First-principles data

Measurements on unstrained CaF2 (fluorite, Fm-3m) find a highest zone-centre phonon of 323 cm⁻¹ (single crystal, 300 K, Raman spectroscopy).
Q: What does LDA give for calcium fluoride (Fm$\bar{3}$m) (under biaxial strain of +1% in the (111) plane) (remark: without LO-TO splitting)?
A: The highest zone-center phonon is 336 cm-1.

Task: estimate the HSE06 result for an ultrathin sheet of ordered Ge$_{0.5}$Sn$_{0.5}$Se$_{2}$ (with the lattice vectors of HfSnSe$_{4}$).
Answer: electron affinity 5.55 eV

Task: estimate the rev-vdW-DF2 result for niobium phosphide (I4$_{1}$md).
Answer: volume 16.0 Å³/atom

When FePd3 (Pm-3m) is measured, the C11 is 206 GPa (L12 ordered (Cu3Au type), 80 K).
Q: What does PBE give for L12 FePd$_{3}$?
A: The mean Fermi velocity is 2.754 10⁵ m/s, the spin polarisation near the Fermi level is -52.37 %, the shear modulus (Hill average) is 67.52 GPa, the Young's modulus (Hill average) is 178.7 GPa, the elastic constant C11 is 224.6 GPa and the elastic constant C12 is 141.2 GPa.

Task: estimate the PBEsol result for MgCd$_{2}$PAs (P3m1).
Answer: bulk modulus 64 GPa

In experiments on SiO2 (P63/mmc), the volume is 15.23 Å³/atom (diffraction).
Q: What does PBE give for beta-tridymite silica?
A: The volume is 17.3 Å³/atom.

Q: What does PBEsol give for NbAl$_{12}$ (Im$\bar{3}$)?
A: The lattice constant a is 7.613 Å, the density is 3.137 g/cm³ and the mean distance to the nearest neighbour is 2.754 Å.

Q: What does PBEsol give for GaAlB2N4 (Amm2) (-1% uniaxial strain along [100])?
A: The static dielectric constant is 10.3.

Q: What does LDA give for HfCoVSi$_{2}$ (I$\bar{4}$m2) (with the lattice vectors of HfCoNiSi$_{2}$)?
A: The magnetic moment is 0.25 μB/atom.

Q: What does r2SCAN give for HfW$_{3}$N$_{4}$ (Cmmm)?
A: The density of states within about 0.2 eV of the Fermi level is 0.455 states/eV per atom.

Task: estimate the PET-OMAD-S (machine-learned potential) result for Sn$_{2}$GeSe$_{3}$ (P$\bar{3}$m1) (under biaxial strain of -1.5% in the (10$\bar{1}$0) plane).
Answer: energy relative to the unstrained cell 2.484 meV/atom and mean in-plane stress, positive in tension -1.078 GPa

Q: What does SevenNet-0 (machine-learned potential) give for Hg$_{2}$Mg$_{3}$S$_{4}$Se (R3m) (under biaxial strain of +2% in the (0001) plane)?
A: The volume is 25.8 Å³/atom.

Q: What does r2SCAN give for In$_{2}$AlN$_{3}$ (I$\bar{4}$m2)?
A: The hole mass (harmonic mean over directions) is 0.278 m_e.

Task: estimate the PET-OMAD-S+D3(BJ) (machine-learned potential) result for GeSc2TiO6 (R3) (+2% biaxial strain in the (0001) plane).
Answer: energy relative to the unstrained cell 7.602 meV/atom and mean in-plane stress, positive in tension 5.530 GPa

Q: What does MACE-MPA-0 (machine-learned potential) give for ordered In$_{0.5}$Ga$_{0.5}$Sb (Cm) (Cm ordering, 54% unlike pairs)?
A: The formation energy is -0.13 eV/atom.

Task: estimate the MACE-MPA-0 (machine-learned potential) result for edgarbaileyite (Hg$_{6}$Si$_{2}$O$_{7}$) (under biaxial strain of +1% in the (010) plane).
Answer: energy relative to the unstrained cell 1.677 meV/atom and mean in-plane stress, positive in tension 1.464 GPa

Q: What does CHGNet 0.3.0 (machine-learned potential) give for LuFeCrO$_{4}$ (R3m) (+1.2% strain applied along the [0001] axis)?
A: The volume is 12.8 Å³/atom.

Q: What does PBEsol give for Sr2TiMnO6 (P4/mmm) (at 12 GPa) (remark: not the ground state)?
A: The volume is 10.7 Å³/atom.

Q: What does PBEsol give for Ag$_{2}$BeSiO$_{4}$ (Pc)?
A: The formation energy is -1.77 eV/atom.

Task: estimate the HSE06@PBE result for KLiH2S2 (P-4m2) (at 8 GPa).
Answer: theoretical band gap 3.48 eV

Q: What does PBE+D3(BJ) give for ScNbSe$_{4}$ (P$\bar{6}$m2) (+2.4% biaxial (0001) strain at constant perpendicular cell length) (remark: doubtful)?
A: The energy relative to the unstrained cell is 10.36 meV/atom.

Task: estimate the PBEsol result for BaPbTi$_{2}$O$_{6}$ (Pmm2) (+2% strain along [001], no Poisson relaxation).
Answer: mean distance to the nearest neighbour 2.032 Å, shortest distance from Pb to its first shell of neighbours 2.495 Å and longest distance from Pb to its first shell of neighbours 2.818 Å

Q: What does SevenNet-0 (machine-learned potential) give for Pb$_{3}$GeSn$_{2}$ (Imm2) (remark: doubtful: it relaxed to a cell whose proportions differ from the given one's by over 8%)?
A: The lowest optical phonon at the zone centre (negative if imaginary) is 14.19 cm⁻¹.

Task: estimate the rVV10 result for CrNbS4 (P-6m2) (+1% biaxial strain in the (0001) plane, other dimensions held) (remark: doubtful).
Answer: density of states within about 0.2 eV of the Fermi level 0.537 states/eV per atom, energy relative to the unstrained cell 2.041 meV/atom and mean in-plane stress, positive in tension 2.026 GPa

Task: estimate the PBE result for Ge3Si3N8 (Pm) (-3% biaxial strain in the (001) plane, other dimensions held).
Answer: mean distance to the nearest neighbour 1.748 Å, shortest distance from Si to its first shell of neighbours 1.718 Å and longest distance from Si to its first shell of neighbours 1.748 Å

Q: What does PET-OMat-S (machine-learned potential) give for CoNiGeSi (P4mm) (under biaxial strain of -3% in the (100) plane)?
A: The energy relative to the unstrained cell is 10.72 meV/atom and the mean in-plane stress, positive in tension is -5.280 GPa.

When unstrained ZnO (P63mc) is measured, the highest zone-centre phonon is 551.7 cm⁻¹ (single crystal, 10 K, inelastic neutron scattering).
Task: estimate the Tersoff (force field) result for B3 zinc oxide (-4.5% biaxial (110) strain at constant perpendicular cell length) (remark: without LO-TO splitting).
Answer: highest zone-center phonon 795 cm-1

Q: What does r2SCAN give for MnFe3 (Pmm2) (+0.8% biaxial strain in the (010) plane)?
A: The density of states within about 0.2 eV of the Fermi level is 1.085 states/eV per atom, the mean Fermi velocity is 3.076 10⁵ m/s, the energy relative to the unstrained cell is 2.588 meV/atom and the mean in-plane stress, positive in tension is 5.242 GPa.

In the lab, unstrained BaNi2P2O8 (R-3) shows an ordered moment of 2 μB (for Ni, 4.2 K, neutron diffraction).
Task: estimate the PBEsol result for BaNi$_{2}$P$_{2}$O$_{8}$ (R$\bar{3}$) (+1.5% biaxial (10$\bar{1}$0) strain at constant perpendicular cell length).
Answer: largest spin moment on one atom 1.563 μB, energy relative to the unstrained cell 2.399 meV/atom and mean in-plane stress, positive in tension 2.601 GPa

Task: estimate the PBE result for MoRuSi (F-43m) (remark: doubtful: it includes the strain energy of another functional's geometry).
Answer: formation energy -0.22 eV/atom

Q: What does PET-OMat-S (machine-learned potential) give for Th$_{2}$Pd (I4/mcm)?
A: The formation energy is -0.50 eV/atom.

Task: estimate the PBE+U result for tetragonal FeReVO₆ (P4₂nm, no. 102).
Answer: largest spin moment on one atom 3.710 μB